DFT results

With DFT-PBEsol, we obtain for CdLi3 in Fm-3m a volume of 18 Å³/atom.
With rigid-ion Morse (force field), we obtain for rhombohedral TiBaO3 (biaxially strained by -2.4% in the (0001) plane) (remark: doubtful) a volume of 12 Å³/atom. As measured, unstrained TiBaO3 (R3m) has a volume of 12.83 Å³/atom (diffraction).